formula; symmetry; case; functional; calculated E_g (direct) [eV]; observed
rhombohedral ZnCdGe₂O₆; R3; -; PBE; 2.153; -
orthorhombic NbTaN₂; Imm2; -; LDA; 0.650; -
SnO2; P3121; at 5 GPa; PBEsol0; 3.583; SnO2 (rutile, P42/mnm) at ambient pressure: band gap = 3.8 eV (powder, UV-vis-NIR diffuse reflectance)
cubic TiBaO₃; -; +0.75% biaxial strain in the (110) plane; GW (G0W0 from LDA); 3.188; unstrained TiBaO3 (Pm-3m): band gap = 3.41 eV (thermal gap from high-temperature equilibrium conductivity (above 600 C), conductivity minimum vs PO2)
hexagonal Al₂NP; P-6m2; -; PBE0; 2.488; -
CdZnSe2; P63mc; -; HSE06@PBE; 1.613; CdZnSe2 (alloy, F-43m): band gap = 2.1 eV (experimental value quoted from Adachi's 2009 compilation)
As₂O₃; -; sheet; HSE06; 5.645; -
GeTe; -; sheet, +1.5% biaxial strain in its plane; RPBE; 1.072; -
BaLa2ZrO6; P21/c; -; HSE06; 3.821; -
HgTiO3; R-3c; +2% uniaxial strain along [1-100]; PW91; 1.409; -
orthorhombic Pb₂Cs₂Cl₃Br₃; Pmm2; -; revPBE; 1.854; CsPbBr1.5Cl1.5 (alloy, Pnma): band gap = 2.6 eV (diffuse reflectance)
Cu6SnMoS8; Pm; -1% biaxial strain in the (001) plane; rev-vdW-DF2; 0.534; -
Si2N2O; Cmc21; -; PBE0@PBE; 7.359; -
orthorhombic tridymite (SiO₂); C222₁; +2% biaxial strain in the (001) plane, other dimensions held; HSE06; 7.218; unstrained SiO2 (P42/mnm): optical gap = 8.75 eV (single crystal, 290 K, optical absorption threshold)
orthorhombic Na₂GeS₃; Cmc2₁; on the lattice of Ag2GeS3; r2SCAN; 2.686; -
alpha-CsCl; Pm-3m; +1% biaxial strain in the (111) plane; GW (G0W0 from PBE); 7.810; unstrained CsCl (CsCl type, Pm-3m): band gap = 8.3 eV (mostly low-temperature values)
SnBa₃O₄; -; sheet; HSE06@PBE; 1.487; -
monoclinic PbSn₇O₈; Cm; -; HSE06@PBE; 2.077; -
CuCNO; R3m; -; PBEsol; 2.042; -
8H-SiC; P6₃mc; -4.5% uniaxial strain along [0001], other dimensions held; PBEsol; 2.712; unstrained SiC (cubic, F-43m): smallest direct gap = 6.0 eV (300 K)
hexagonal ScInO₃; P6₃/mmc; -; PBEsol; 2.373; -
trigonal Mo₂BiCsO₈; P-3m1; -; r2SCAN; 3.937; -
monoclinic MgCaCl₄; C2/m; -; r²SCAN0; 7.615; -
trigonal Au₃CsSe₂; P-3m1; -; GW (G0W0 from LDA); 3.318; -